Simulation summary

With r2SCAN, we obtain for monoclinic ZrTiGe4O12 (C2, no. 5) a theoretical largest gap near E_F of 3.964 eV and a theoretical highest occupied to lowest unoccupied eigenvalue gap of 3.964 eV.
With HSE06, we obtain for an Ir dopant on a Ni site (Ir_Ni) in hexagonal BaNiO3 (P6_3mc, no. 186) (on 1 of 6 sublattice sites) (remark: doubtful) a theoretical largest gap near E_F of 1.839 eV.
Calculations on Na2MgH4S2O8 (P-1) with MN12-SX yield a theoretical largest gap near E_F of 5.967 eV and a theoretical highest occupied to lowest unoccupied eigenvalue gap of 5.967 eV.
Calculations on Cl substituting for I in Ba2MgS2I2 (I4/mmm) (1 in 18) with r²SCAN0 yield a theoretical largest gap near E_F of 4.288 eV and a theoretical highest occupied to lowest unoccupied eigenvalue gap of 4.288 eV.
Calculations on monoclinic Sc2Ge2Se5 (Cm, no. 8) with HSE06 yield a theoretical largest gap near E_F of 1.425 eV and a theoretical highest occupied to lowest unoccupied eigenvalue gap of 1.425 eV.
Calculations on monoclinic Ag2ZnSiO4 (Pc, no. 7) with r2SCAN yield a theoretical largest gap near E_F of 1.054 eV and a theoretical highest occupied to lowest unoccupied eigenvalue gap of 1.054 eV.
With r²SCANh, we obtain for Mg2PN3 (Cmc21) a theoretical largest gap near E_F of 5.100 eV and a theoretical highest occupied to lowest unoccupied eigenvalue gap of 5.100 eV. When it is measured, the band gap is 5.0 eV (powder, diffuse reflectance).
With r²SCAN+rVV10, we obtain for Os substituting for Fe in TaRuFeAl (F-43m) (1 in 8) a theoretical largest gap near E_F of 0.422 eV and a theoretical highest occupied to lowest unoccupied eigenvalue gap of 0.422 eV.
Calculations on a Br dopant on a S site (Br_S) in hexagonal YTlSSe (P6_3mc, no. 186) (on 1 of 8 sublattice sites) with LC-ωPBE (remark: doubtful) yield a theoretical largest gap near E_F of 4.160 eV.
With HSE06, we obtain for an As dopant on a S site (As_S) (site 1 of 5) in monoclinic Pb4Sn2S5Se (Pm, no. 6) (on 1 of 20 sublattice sites) a theoretical largest gap near E_F of 0.347 eV and a theoretical highest occupied to lowest unoccupied eigenvalue gap of 0.000 eV.
Calculations on a Li dopant on a Zn site (Li_Zn) (site 2 of 3) in orthorhombic CdZnSSe (Pmm2, no. 25) (on 1 of 6 sublattice sites) with HSE06 yield a theoretical largest gap near E_F of 2.058 eV and a theoretical highest occupied to lowest unoccupied eigenvalue gap of 0.000 eV. Measurements on Cd0.5Zn0.5S0.5Se0.5 (wurtzite, P63mc) find a band gap of 2.43 eV (film, 300 K, optical transmission).
Calculations on monoclinic In6GaAlN8 (Pm, no. 6) with DD-PBE0 yield a theoretical largest gap near E_F of 0.993 eV and a theoretical highest occupied to lowest unoccupied eigenvalue gap of 0.993 eV.
With WC, we obtain for a neutral O vacancy (Vac_O) (site 1 of 5) in orthorhombic Y3VO7 (C222_1, no. 20) (periodic cell with 44 atoms) (remark: doubtful) a theoretical largest gap near E_F of 1.757 eV.
With DD-RSH-CAM, we obtain for a Mn dopant on a Cu site (Mn_Cu) in orthorhombic SrYCuSe3 (Cmcm, no. 63) (on 1 of 6 sublattice sites) (remark: doubtful: the moment doesn't fit the electron count, so bands are partly filled on this k-mesh) a theoretical largest gap near E_F of 1.935 eV, a theoretical highest occupied to lowest unoccupied eigenvalue gap of 0.000 eV, a net spin magnetic moment per cell of 4.999 Bohr magnetons and a largest on-site spin moment of 4.537 Bohr magnetons.
Calculations on an In dopant on a Sn site (In_Sn) in monoclinic SnWO5 (C2, no. 5) (on 1 of 4 sublattice sites) with GW (G0W0 from r²SCAN) yield a theoretical largest gap near E_F of 2.069 eV and a theoretical highest occupied to lowest unoccupied eigenvalue gap of 1.696 eV.
With HSE06, we obtain for a Hf dopant on a Sc site (Hf_Sc) in orthorhombic ScTaCo2Bi2 (Pmn2_1, no. 31) (on 1 of 4 sublattice sites) a theoretical largest gap near E_F of 1.041 eV and a theoretical highest occupied to lowest unoccupied eigenvalue gap of 0.000 eV.